Simulation summary

Within PBE, W3MoO12 (P4mm) (at 8 GPa) (remark: doubtful) is found to have an average electron effective mass of 0.23 m_0.
Within r2SCAN, FeNi (Pm-3m) (remark: doubtful) is found to have an average Fermi velocity of 2.993 10⁵ m/s.
the cadmium zinc telluride CdZnTe₂ (P3m1, no. 156) was studied in PW91 (remark: doubtful: it includes the strain energy of another functional's geometry), where its E_form equals -0.44 eV/atom.
Within LDA, AlGe2TaO6 (Fm-3m) is found to have an E_form of -2.26 eV/atom.
the indium aluminum oxide InAlO₃ (R3m, no. 160) (-2.25% biaxial strain in the (10-10) plane, other dimensions held) was studied in r²SCAN+rVV10, where its computed electronic band gap equals 2.90 eV.
intermetallic RhCo₄Ni (P3m1, no. 156) (+2.25% uniaxial strain along [1-100]) was studied in PET-OMat-S (machine-learned potential), where its E(ε) − E(0) equals 4.905 meV atom⁻¹ and its uniaxial stress (tension positive) equals 5.950 GPa.
intermetallic TiAl (R3̄m, no. 166) was studied in LDA, where its E_form equals -0.19 eV/atom. Experiment gives TiAl (P4/mmm) a formation enthalpy of -70.2 kJ/mol.
CsCl-type RuAl was studied in PBEsol, where its average volume per atom equals 13.2 A^3/atom. As measured, RuAl (Pm-3m) has a volume of 13.39 Å³/atom (diffraction).
the molybdenum rhenium selenide MoReSe₄ (P6̄m2, no. 187) (at 1 GPa) was studied in optB88-vdW, where its DOS near E_F (about ±0.2 eV) equals 0.670 states/eV per atom.
Within MACE-MPA-0 (machine-learned potential), the zirconium tin nitride ZrSn₂N₄ (P2₁/m, no. 11) (at 5 GPa) is found to have an average volume per atom of 15.6 A^3/atom.
the gold aluminum oxide AuAlO₂ (R3̄m, no. 166) (at 3 GPa) was studied in PBE, where its average volume per atom equals 11.1 A^3/atom.
the sodium lithium bromide Na₃LiBr₄ (P4̄3m, no. 215) was studied in PBEsol, where its lowest zone-center optical phonon frequency (negative if imaginary) equals 35.32 cm⁻¹ and its orientationally averaged electronic relative permittivity ε_r,∞ equals 2.463.
Within WC, L12 Ag3Au (Pm-3m) (remark: without LO-TO splitting) is found to have a maximum zone-center phonon frequency (no LO-TO splitting) of 188 cm⁻¹.
Within PBEsol, GeSiO₄ (P6₃, no. 173) (at 12 GPa) is found to have an average electron effective mass of 0.73 m_0.
Within PBE, the lanthanum yttrium chromium oxide LaYCr₂O₆ (R3, no. 146) (+2% uniaxial strain along [0001], other dimensions held) is found to have a max. atomic spin moment m_s of 2.638 μB, an E(ε) − E(0) of 0.631 meV atom⁻¹ and a uniaxial stress (tension positive) of 1.899 GPa.
intermetallic Al₂Co (P4/mmm, no. 123) was studied in EAM (force field) (remark: doubtful: the cell's symmetry or starting geometry may have kept it from a lower structure), where its average volume per atom equals 16.9 A^3/atom.
Within PBE, intermetallic Ni₂AuIn₃ (Cmmm, no. 65) (+2% uniaxial strain along [010]) is found to have a DOS near E_F (about ±0.2 eV) of 0.530 states/eV per atom, an E(ε) − E(0) of 1.970 meV atom⁻¹ and a uniaxial stress (tension positive) of 1.893 GPa.
Within PBE, an isolated sheet of hafnium tin sulfide Hf₃SnS₈ is found to have a mean distance to the closest neighbouring atom of 2.567 angstrom, a thickness t measured between outermost atomic centres of 2.925 angstrom, a cell parameter a of 7.349 angstrom and an average Hf-site bond length (6 nearest neighbors) of 2.565 angstrom.
intermetallic InAl₅ (P2/m, no. 10) (on the lattice of CdAl5) was studied in PBE (remark: doubtful: the k-mesh, or the interpolation on it, may be too coarse), where its DOS near E_F (about ±0.2 eV) equals 0.392 states/eV per atom.
the indium gallium arsenide In₂GaAs₃ (I4̄m2, no. 119) was studied in PBEsol, where its bulk modulus B equals 59 GPa.
the strontium gallium arsenide Sr₆GaAs₅ (P6₃/mcm, no. 193) was studied in PBEsol, where its hole effective mass (harmonic mean over directions) equals 0.813 m_0.
cubic PbZrO₃ (Pm3̄m, no. 221) was studied in PBE, where its cell parameter a equals 4.190 angstrom, its density ρ equals 7.822 g/cm³ and its mean distance to the closest neighbouring atom equals 2.268 angstrom. Experimentally, it has a = 4.16 Å (cubic perovskite, paraelectric, 523 K) and a density of 7.9826 g/cm³ (cubic perovskite, 520 K, X-ray density from lattice constant).
the yttrium scandium gallium nitride YSc₂GaN₄ (R3̄m, no. 166) was studied in MACE-MPA-0 (machine-learned potential), where its average volume per atom equals 11.8 A^3/atom.
cubic LaH₃ (+1% uniaxial strain along [110]) was studied in PBE, where its computed electronic band gap equals 0.00 eV. Experiment gives unstrained LaH3 (Fm-3m) an optical gap of 1.87 eV.
Within PET-MAD-S 1.6 (machine-learned potential), Ga₂NP (P3m1, no. 156) is found to have an average volume per atom of 15.5 A^3/atom.
Within HSE06, the hafnium titanium sulfide HfTiS₄ (P3m1, no. 156) is found to have a computed electronic band gap of 1.12 eV.
intermetallic CaMg₂Bi₂ (P3̄m1, no. 164) (-1% uniaxial strain along [1-100]) was studied in PET-OMat-S (machine-learned potential) (remark: without LO-TO splitting), where its maximum zone-center phonon frequency (no LO-TO splitting) equals 225 cm⁻¹.
Within PBEsol, ferroelectric LiTaO₃ is found to have a lowest zone-center optical phonon frequency (negative if imaginary) of 140.6 cm⁻¹ and an orientationally averaged electronic relative permittivity ε_r,∞ of 5.188. As measured, it has an electronic permittivity of 4.497 (single crystal, in the basal plane, 300 K, polarized infrared reflectivity).
An isolated sheet of tungsten molybdenum selenide WMoSe₄ (+0.8% biaxial strain in its plane) was studied in PBE, where its mean distance to the closest neighbouring atom equals 2.548 angstrom, its thickness t measured between outermost atomic centres equals 3.330 angstrom, its shortest Mo nearest-neighbour distance equals 2.548 angstrom and its maximum first-shell Mo–neighbour separation r_max equals 2.553 angstrom.
Within PBEsol, CuPt-ordered Ga₂PAs (+2% biaxial strain in the (0001) plane) (remark: without LO-TO splitting) is found to have a maximum zone-center phonon frequency (no LO-TO splitting) of 345 cm⁻¹.
Hf₄Zr₄C₃N₅ (Cm, no. 8) was studied in revPBE, where its DOS near E_F (about ±0.4 eV) equals 0.260 states/eV per atom.
Within PBE, Ba2SnTiO6 (P4mm) is found to have an average volume per atom of 14.1 A^3/atom.